With DFT-r2SCAN, we obtain for CoCrFeMnN4 (Pmma) a volume per atom of 13.9 A^3/atom.

Calculations on Co2Cu3Y (P6/mmm) with DFT-r2SCAN yield a volume per atom of 14.2 A^3/atom.

With DFT-r2SCAN, we obtain for SrCaAgF5 (Cmcm) a volume per atom of 14.6 A^3/atom.

Calculations on Sr2TeO5 (C2/c) with DFT-r2SCAN yield a volume per atom of 15.0 A^3/atom.

Calculations on O2Zn3 (P-4m2) with DFT-r2SCAN yield a volume per atom of 12.4 A^3/atom.

Calculations on CaFeMgTe3 (P1) with DFT-r2SCAN yield a volume per atom of 29.5 A^3/atom.

Calculations on Mn23Ni7O40 (C2) with r²SCAN+U yield a volume per atom of 10.8 A^3/atom.

Experimentally, CaCr2O4 (Pmmn) has a volume of 11.79 Å³/atom (diffraction). With r²SCAN+U, we obtain for α-CaCr2O4 a volume per atom of 11.7 A^3/atom.

With r²SCAN+U, we obtain for CaCoO5Te (C2/c) a volume per atom of 13.1 A^3/atom.

Calculations on O5Sn3Ti (P2_1/c) with r²SCAN+rVV10 yield a volume per atom of 15.7 A^3/atom.

Calculations on TaB6 (P-3m1) with DFT-r2SCAN yield a volume per atom of 8.2 A^3/atom.

Calculations on MgP2 (Cmc2_1) with DFT-r2SCAN yield a volume per atom of 21.6 A^3/atom.

With r²SCAN+rVV10, we obtain for AsS2 (P2_1) a volume per atom of 22.7 A^3/atom.

With r²SCAN+rVV10, we obtain for CdFe2S4 (P-3m1) a volume per atom of 20.9 A^3/atom.

Calculations on Cu5GaO4 (P-3m1) with DFT-HSE06 yield a volume per atom of 12.6 A^3/atom.

With r²SCAN+rVV10, we obtain for BaCa4Te5 (R-3m) a volume per atom of 34.1 A^3/atom.